DFT results

CdNaAsO4 [Pnma, #62] was studied in r2SCAN, where its shear modulus of elasticity equals 33 GPa and its E equals 88 GPa. γ-GaSe [R3m] was studied in r2SCAN+rVV10, where its shear modulus of elasticity equals 20 GPa and its E equals 50 GPa. Ga4Au4Sr3 [Immm, #71] was studied in r2SCAN, where its shear modulus of elasticity equals 22 GPa and its E equals 58 GPa. Within r2SCAN, NiHg7Cu8Ag8Ge8S32 [C2, #5] is found to have a shear modulus of elasticity of 22 GPa and an E of 60 GPa. Within r2SCAN+rVV10, Bi2Ba2O5 [P21/c, #14] is found to have a shear modulus of elasticity of 27 GPa and an E of 69 GPa. Within r2SCAN+U, LiMg24Ni7O32 [P4/mmm] is found to have a shear modulus of elasticity of 127 GPa and an E of 305 GPa. Within r2SCAN+U, Ti2Rb2O5 [C2/m, #12] is found to have a shear modulus of elasticity of 34 GPa and an E of 86 GPa. Within r2SCAN, Ru4V3Si [R-3m, #166] is found to have a shear modulus of elasticity of 123 GPa and an E of 319 GPa. Within r2SCAN, Y15FeO16(O2)8 [Cm] is found to have a shear modulus of elasticity of 52 GPa and an E of 141 GPa. Within PBEsol, Nb3Cr3N [Fd-3m] is found to have a shear modulus of elasticity of 111 GPa and an E of 291 GPa. VScC2 [R-3m, #166] was studied in r2SCAN, where its shear modulus of elasticity equals 165 GPa and its E equals 401 GPa. Ti3ON3 [I-43m] was studied in r2SCAN, where its shear modulus of elasticity equals 125 GPa and its E equals 304 GPa. CrTiC2 [P63/mmc, #194] was studied in r2SCAN, where its shear modulus of elasticity equals 192 GPa and its E equals 461 GPa. witherite (BaCO3) [Pnma, #62] was studied in r2SCAN+rVV10, where its shear modulus of elasticity equals 24 GPa and its E equals 63 GPa. Within r2SCAN, Ir3Si4 [Pnma, #62] is found to have a shear modulus of elasticity of 109 GPa and an E of 280 GPa. Within r2SCAN, Au3Y [Pmmn, #59] is found to have a shear modulus of elasticity of 28 GPa and an E of 78 GPa. Hf6CuN4 [R-3m, #166] was studied in r2SCAN, where its shear modulus of elasticity equals 132 GPa and its E equals 327 GPa. Within r2SCAN, La2CaSb2 [I4/mmm, #139] is found to have a shear modulus of elasticity of 28 GPa and an E of 70 GPa. Within r2SCAN, MoNb [Cmmm, #65] is found to have a shear modulus of elasticity of 72 GPa and an E of 194 GPa. Within r2SCAN, GaCo4Fe2Si [R-3m, #166] is found to have a shear modulus of elasticity of 117 GPa and an E of 298 GPa. CdCu2GeTe4 [I-4, #82] was studied in r2SCAN+rVV10, where its shear modulus of elasticity equals 22 GPa and its E equals 58 GPa. Within r2SCAN+rVV10, WInO4 [P-1, #2] is found to have a shear modulus of elasticity of 79 GPa and an E of 208 GPa. Within r2SCAN, In3Pd2Mg [Fd-3m, #227] is found to have a shear modulus of elasticity of 21 GPa and an E of 57 GPa. InCd2CuS4 [I-4, #82] was studied in r2SCAN+rVV10, where its shear modulus of elasticity equals 21 GPa and its E equals 56 GPa. GaHfCo2 [Fm-3m, #225] was studied in r2SCAN, where its shear modulus of elasticity equals 96 GPa and its E equals 241 GPa. NiAs-type ZrTe was studied in r2SCAN+rVV10, where its shear modulus of elasticity equals 60 GPa and its E equals 151 GPa. MnNi7 [Fm-3m] was studied in r2SCAN+rVV10, where its shear modulus of elasticity equals 108 GPa and its E equals 277 GPa. ε-SnCu3 [Pmmn, #59] was studied in r2SCAN+rVV10, where its shear modulus of elasticity equals 48 GPa and its E equals 129 GPa. As measured, it has a shear modulus of 41.69 GPa (293 K, from Young's modulus and Poisson's ratio measured in compression) and a Young's modulus of 108.3 GPa (293 K, static compression test). Within r2SCAN, defect chalcopyrite Ga2MgSe4 is found to have a shear modulus of elasticity of 21 GPa and an E of 53 GPa. Within r2SCAN, ZnTa4B [P4/mcc, #124] is found to have a shear modulus of elasticity of 129 GPa and an E of 322 GPa. Within r2SCAN, BaTi5O11 [P21/c] is found to have a shear modulus of elasticity of 71 GPa and an E of 183 GPa. Within r2SCAN, Ba2Al7Si [P-4m2] is found to have a shear modulus of elasticity of 37 GPa and an E of 92 GPa.